Computed values

We ran PET-OMat-S (machine-learned potential) on Sn$_{3}$Si$_{5}$Ge$_{8}$ (Cm) (Cm order with 46% unlike pairs) and found that its formation energy per atom is 0.08 eV atom⁻¹. When MgO (+2.4% biaxial strain in the (001) plane, other dimensions held) is calculated with PET-OMAD-S+D3(BJ) (machine-learned potential), the E$_{strain}$ is 12.70 meV/atom and the half-trace of the in-plane stress tensor (compression negative) is 8.649 GPa. We ran GW (G0W0 from PBE) on ZrO$_{2}$ (P4$_{2}$/nmc) (-3% biaxial strain in the (110) plane) and found that its calculated band gap E$_{g}$ is 5.29 eV. In the lab, unstrained ZrO2 (tetragonal, P42/nmc) shows a band gap of 5.8 eV. We ran DFT-PBEsol on SbGaAs$_{2}$ (Cm) and found that its mean bond length between the Sb site and its 4 nearest neighbours is 2.861 angstrom. When Cd$_{3}$SeTe$_{2}$ (Imm2) (+2.25% biaxial strain in the (001) plane, other dimensions held) is calculated with DFT-PBE, the calculated smallest valence-to-conduction band gap at the same k-point is 0.322 eV. We ran DFT-PBEsol on LiFePO$_{4}$ (Pnma) (-1% biaxial strain in the (001) plane) (remark: not the ground state) and found that its maximum local spin moment is 3.579 μB, its E$_{strain}$ is 1.561 meV/atom and its half-trace of the in-plane stress tensor (compression negative) is -2.111 GPa. Experimentally, unstrained LiFePO4 (olivine, orthorhombic, Pnma) has an ordered moment of 4.09 μB (for Fe, quoted from earlier work). When Pt$_{3}$Au$_{2}$CuSn$_{6}$ (P-3m1) is calculated with rSCAN, the near-Fermi-level density of states (DOS, window half-width ≈ 0.4 eV) is 0.384 states/eV per atom. We ran DFT-PBE on HfNi$_{4}$Ge$_{2}$ (P4$_{2}$/mnm) and found that its a-axis length is 7.009 angstrom and its c-axis length is 3.802 angstrom. When Pb$_{4}$Sb$_{2}$S$_{5}$Te$_{2}$ (R-3m) (-2.4% uniaxial strain along [1-100], other dimensions held) is calculated with DFT-r2SCAN (remark: doubtful), the conduction-band effective mass is 0.13 m_0. When Cd$_{4}$GeSiO$_{8}$ (I-4) is calculated with DFT (LDA), the calculated band gap E$_{g}$ is 1.28 eV. We ran PET-OMat-S (machine-learned potential) on CsHfF3 (Pm-3m) and found that its lowest optical phonon frequency at Γ (imaginary shown as negative) is 78.42 cm^-1. When Cu$_{2}$GaAlTe$_{4}$ (I-4) (+0.5% biaxial strain in the (001) plane) is calculated with DFT-PBEsol, the E$_{strain}$ is 0.274 meV/atom and the half-trace of the in-plane stress tensor (compression negative) is 0.351 GPa.